Simulation summary

PBEsol predicts that CeSb (space group Fm-3m) (+1% biaxial strain in the (001) plane) has a magnetic moment of 0.4 μB per atom. Experiment gives unstrained CeSb (field-aligned paramagnetic phase above the 1/3 plateau, Fm-3m) a saturation moment per atom of 1 μB (single crystal, SQUID magnetometry).